* MnP-type nickel monosilicide: DFT-PBEsol unit-cell parameter a 5.133 Å, b-axis length 3.326 Å, unit cell dimension c 5.537 Å, ρ 6.098 g/cm3, average nearest-neighbor distance 2.265 Å, shortest Ni–neighbor distance in the first coordination shell 2.265 Å; vs lab value: a = 5.182, b = 3.334, c = 5.619 Å (powder X-ray diffraction, on the paper's own axes), density = 5.86 g/cm³ (B31 (MnP type))
* Fe3Ag3Ga2 [Pmmm, No. 47]: DFT-PBE density of states N(E) averaged over approximately EF ± 0.2 eV 0.729 states/eV per atom, spin polarisation in the vicinity of the Fermi level -44.61 %, largest local magnetic moment (spin contribution) 2.601 μ_B
* ScAlN2 [P4/mmm, No. 123]: GW (G0W0 from PBE) calculated Eg^dir 1.762 eV
* hexagonal niobium diboride, biaxially strained by -2.4% in the (0001) plane: PET-OMAD-S (machine-learned potential) cell volume per atom 8.9 A^3/atom
* CdZn2S3 [P3m1, No. 156], biaxially strained by -1.6% in the (0001) plane: DFT-PBEsol cell volume per atom 20.6 A^3/atom
* YSc4GaN6 [C2, No. 5]: DFT-PBE ρ 4.939 g/cm3, average nearest-neighbor distance 2.227 Å, unit-cell parameter a 5.581 Å, b-axis length 9.656 Å, unit cell dimension c 5.591 Å, cell angle beta (conventional cell) 109.5 degrees
* PtInPb [Imma, No. 74], at the lattice parameters of PtCdPb: DFT (LDA) density of states N(E) averaged over approximately EF ± 0.2 eV 0.280 states/eV per atom
* Cu2ScAlO4 [P2/m, No. 10]: DFT-PBEsol (remark: doubtful) electron effective mass m* 0.60 mₑ
* La2FeAlO6 [R-3, No. 148], biaxially strained by +1% in the (0001) plane: MACE-MPA-0 (machine-learned potential) elastic strain energy 2.551 meV atom⁻¹, average in-plane stress (σxx + σyy)/2 (tensile > 0) 3.415 GPa
* BaSr2Ti3O9 [P-3m1, No. 164], biaxially strained by +1.5% in the (0001) plane: DFT-r2SCAN (remark: doubtful: the result may have an error that comes from the set-up or the analysis) directional harmonic mean hole mass ⟨1/mh*⟩⁻¹ 1.254 mₑ
* In4P3As [Amm2, No. 38]: DFT-PBE cell volume per atom 27.2 A^3/atom
* Ga6Al2TeSe7 [P3m1, No. 156]: DFT-r2SCAN electron effective mass m* 0.46 mₑ
* NaLaSn2O6 [I-42m, No. 121], biaxially strained by -2% in the (110) plane: DFT-PBEsol unit-cell parameter a 5.592 Å, unit cell dimension c 8.038 Å, ρ 6.549 g/cm3, average nearest-neighbor distance 2.116 Å, shortest Na–neighbor distance in the first coordination shell 2.511 Å, longest Na–X distance (X = first-shell neighbor) 2.796 Å
* HfZrTi2Si2Ge2 [Pm, No. 6]: DFT-PBEsol density of states N(E) averaged over approximately EF ± 0.4 eV 0.374 states/eV per atom
* TiSi2NbC4 [P3m1, No. 156], biaxially strained by -1.6% in the (0001) plane: DFT-PBE density of states N(E) averaged over approximately EF ± 0.2 eV 0.320 states/eV per atom
* Ga3AlN4 [P-43m, No. 215], +1% [111] uniaxial strain, lateral dimensions fixed: DFT-PBE calculated energy band gap 2.06 eV; vs lab value: Ga3AlN4 (alloy, P63mc): band gap = 3.95 eV (film, 106 nm, 300 K, spectroscopic ellipsometry)